LaTaSbO6 (space group P312) by CHGNet 0.3.0 (machine-learned potential) → bulk modulus B_0 118 GPa
Fe3Si4 (space group C2/m), moments aligned ferromagnetically by SCAN → net magnetic moment μ 0.74 μ_B/atom
NaC9H7O7 (space group P-1), -1.5% uniaxial strain along [001] by PET-OMAD-S (machine-learned potential) → volume 10.1 Å³ per atom [expt.: unstrained NaC9H7O7 (P-1): volume = 10.08 Å³/atom (296 K, diffraction)]
VZrS4 (space group I-4) by HSE → maximum site-projected spin moment 1.054 μ_B
GdCoAl5 (space group P4/mmm) by GGA-PBEsol → calculated density 4.919 g/cm³, mean nearest-neighbour (NN) spacing 2.591 Å, cell parameter a 4.166 Å, lattice constant c 6.828 Å, Al-site bond distance averaged over the first neighbor shell 2.862 Å
ScNbF8 (space group Amm2) by N12 → mean high-frequency relative permittivity 2.735, isotropically averaged refractive index n(λ → ∞) 1.654
Ti3Ru (space group Fm-3m), at p = 2.5 GPa by BEEF-vdW → volume 15.5 Å³ per atom
UFeSn (space group P-62m) by DFT-LDA (remark: doubtful) → net magnetic moment μ 0.36 μ_B/atom
In4AlN3P2 (space group Cm) by GGA-PBEsol → calculated bandgap energy 0.00 eV
CaCoSb2 (space group P4/nmm) by r²SCAN → calculated bandgap energy 0.00 eV
BiInO3 (bismuth indate) (space group Pcca) by DD-r2SCANH → calculated smallest valence-to-conduction band gap at the same k-point 3.093 eV
Y2Hg2In (space group P4/mbm), -1.5% biaxial strain parallel to (100) by r²SCAN → calculated bandgap energy 0.00 eV
Y2SeO6 (space group I-42m), -3% biaxial strain in the (110) plane, other dimensions held by GGA-PBEsol → conduction-band effective mass 0.76 m_0
ilmenite-type calcium tin oxide by DD-r2SCANH → calculated bandgap energy 6.04 eV [expt.: band gap = 4.4 eV (powder, optical absorption)]
RbNaAg2Se2 (space group C2/m) by HISS+SOC → calculated bandgap energy 3.00 eV
W3CAs (space group Cmcm) by r2SCAN+SOC → D(E) averaged from about 0.2 eV below to about 0.2 eV above E_F 0.603 states/eV per atom
BaGa2Se4 (space group Cccm), +0.75% biaxial strain parallel to (010) by r²SCAN → hole effective mass (harmonic mean over directions) 0.654 m_0, E_strained − E_unstrained 0.628 meV atom⁻¹, mean in-plane stress σ_∥ (positive = tensile) 0.466 GPa
Ti3Al (trititanium aluminide) (space group Pm-3n), in the V3Al lattice by HISS → calculated bandgap energy 0.00 eV [expt.: unstrained Ti3Al (P63/mmc): band gap = 0 eV (metallic, no gap)]
Fe3Pt12Cu (space group P4/mmm) by GGA-PBEsol (remark: not the ground state; without LO-TO splitting) → maximum zone-center phonon frequency (no LO-TO splitting) 214 cm-1
Hf3TiC3N (space group Amm2) by AM05 (remark: doubtful: it includes the strain energy of another functional's geometry) → ΔE_f -1.28 eV atom⁻¹
As2S2Se (space group R3m) by HSE06+D3(BJ) → calculated smallest valence-to-conduction band gap at the same k-point 1.028 eV, hole effective mass (harmonic mean over directions) 0.492 m_0
Hg2STe (space group Pmc21) by Stillinger-Weber (force field) → G_H 16.99 GPa, Young's modulus (Voigt–Reuss–Hill average) 45.94 GPa, ν_VRH 0.352, longitudinal acoustic velocity (polycrystalline average) 3.048 km s⁻¹, transverse elastic wave velocity in the polycrystal 1.457 km s⁻¹, Θ_D (elastic) 158.6 K
MgAl2Se2S2 (space group C2) by mTASK → conduction-band effective mass 0.41 m_0
Au2HfSe3 (space group C2/m) by PET-OMat-S (machine-learned potential) → lowest Γ-point phonon frequency excluding acoustic modes (imaginary reported as negative) 15.63 cm-1